Calculations on 2H-Si (-1% axial strain in the [0001] direction) with PET-MAD-S 1.6 (machine-learned potential) yield a volume of 20.1 Å^3/atom. Experimentally, unstrained Si (Fd-3m) has a volume of 20.02 Å³/atom (300 K, diffraction).

Calculations on Li3BrICl (Cc) ((100) biaxial strain, ε = -1.5%) with GGA-PBEsol yield a wavenumber of the lowest-lying optical phonon at the Brillouin zone centre (negative if imaginary) of 32.65 cm-1, a one-third of the trace of the high-frequency dielectric tensor of 2.997 and a long-wavelength refractive index n∞ averaged over polarisation directions of 1.731.